Simulation summary

1. tetragonal In2AlP3 [I-4m2, no. 119], Pd_In: the study of a defect (r2SCAN, against HSE06's band edges) energy of formation of the defect with the Fermi energy at the gap centre, in the growth limit that favours it 2.14 eV, defect formation energy E_f (most stable site, E_F at mid-gap, growth conditions favoring the defect) 2.14 eV
2. hexagonal Ni5CuSi3 [P63/mcm, no. 193]: r²SCAN bulk modulus B_0 214 GPa
3. moncheite (PtTe2), orbitals: Pt Te: the single-layer tool (HSE06, on r2SCAN+D4's structure) HSE06 band gap of the free-standing monolayer 1.06 eV
4. Sc2AgS [Cmcm]: r²SCAN cell volume per atom 19.3 Å³ per atom
5. orthorhombic Tc3Fe13 [Amm2, no. 38], (110) slab: r²SCAN specific surface energy 2.71 J/m2
6. Cu2ZnSnS4 [I-4]: r2SCAN+rVV10 bulk modulus B_0 81 GPa; vs measured: bulk modulus = 74 GPa (ordered kesterite, 300 K, high-pressure powder XRD)
7. orthorhombic Sc7Pt2S2 [Imm2, no. 44], (001) slab: r²SCAN specific surface energy 1.08 J/m2
8. CuSn2Sb3 [Cc]: RPBE (remark: relaxed again to a volume 9% larger than its try's) E_ads of CO (RPBE) -0.59 eV, CO adsorption energy minus COOH adsorption energy using the RPBE functional -0.36 eV
9. Cu2InBTe4 [I-4]: r²SCAN magnetization M 0.00 μB/atom
10. tetragonal YTaPt6 [P4/mmm, no. 123], Cl_i: r²SCAN binding energy E_b of one inserted Cl atom -5.38 eV, relaxation volume of one Cl interstitial 28.0 Å^3, total magnetic moment of the cell with one extra Cl atom relative to the pristine cell 0.00 Bohr magnetons
11. monoclinic La2SbH3 [C2/m, no. 12]: HSE06 with spin-orbit coupling difference between the direct and fundamental band gaps (HSE06+SOC) 0.18 eV, HSE06 band gap reduction due to spin-orbit coupling 0.06 eV
12. tetragonal AgCuZnSnTe4 [I-4, no. 82], (110) slab, slab: large: the study of adsorption in HSE06+D4 (starting from r2SCAN's structures) energy of adsorption of CO from the D4-corrected HSE06 hybrid functional -0.64 eV
13. triclinic Ag4Cu4Al8Te15Se [P1, no. 1], (012) slab: r²SCAN specific surface energy 0.36 J/m2
14. Sr3Ir2O7 [P2/c]: HSE calculated energy band gap 1.34 eV; vs measured: Sr3Ir2O7 (tetragonal Ruddlesden-Popper n=2, Ccce): band gap = 0.13 eV (quoted earlier experiment)
15. LuBi3Cu4W8O32 [P-1], (013) surface: r²SCAN valence band maximum below the vacuum level 5.50 eV
16. orthorhombic Ca3Pd6Bi5 [Immm, no. 71]: r²SCAN energy cost of the most favourable interchange of two atoms of different species 0.84 eV
17. orthorhombic Be2AsN3 [Cmc21, no. 36]: HSE magnetization M 0.00 μB/atom
18. tetragonal Y2Zr3Si4 [P41212, no. 92]: r2SCAN+rVV10 cell volume per atom 20.1 Å³ per atom
19. scheelite-type BaWO4 [I41/a, no. 88]: r²SCAN calculated min. direct gap 5.27 eV
20. In2Ge2O7 [Fd-3m]: r2SCANh magnetization M 0.00 μB/atom
21. Sc10Ge3Sb3 [P-62m], (0001) surface: RPBE E_ad of O using RPBE -3.248 eV
22. ferberite (FeWO4) [P2/c], (010) surface: r²SCAN valence band maximum below the vacuum level 4.46 eV
23. tetragonal Cu32Cd15ZnO64 [I-4, no. 82]: r2SCAN+U calculated density 6.73 g/cm³, formation energy ΔE_cp relative to the most competing phases 9 meV/atom
24. trigonal Bi4GeSe4 [P-3m1, no. 164]: r2SCAN+rVV10 calculated density 7.84 g/cm³, formation energy ΔE_cp relative to the most competing phases 62 meV/atom, atomisation energy per atom 3.05 eV per atom, total DOS at the Fermi energy 0.07 per eV per atom
25. cubic Fe7Ni [Im-3m, no. 229], (321) slab: r²SCAN specific surface energy 2.66 J/m2
26. monoclinic KY4Cu3W8O32 [C2, no. 5]: HSE cell volume per atom 12.8 Å³ per atom
27. monoclinic Ba3Nb4O13 [C2/c, no. 15]: r²SCAN magnetization M 0.00 μB/atom
28. orthorhombic CuTa2S4 [Pmc21, no. 26]: r²SCAN cell volume per atom 18.1 Å³ per atom
29. tetragonal CaGeN2 [I-42d, no. 122]: r2SCAN+rVV10 calculated energy band gap 3.29 eV
30. tetragonal CoSi4 [I4/mmm, no. 139], F_i: r²SCAN relaxation volume of one F interstitial 10.0 Å^3, total magnetic moment of the cell with one extra F atom relative to the pristine cell 0.00 Bohr magnetons
31. InNbS2 [P-6m2], (0001) surface: r²SCAN WF 3.79 eV
32. NaTiBO4 [I-4]: r²SCAN calculated density 2.75 g/cm³, formation energy ΔE_cp relative to the most competing phases 59 meV/atom, atomisation energy per atom 6.08 eV per atom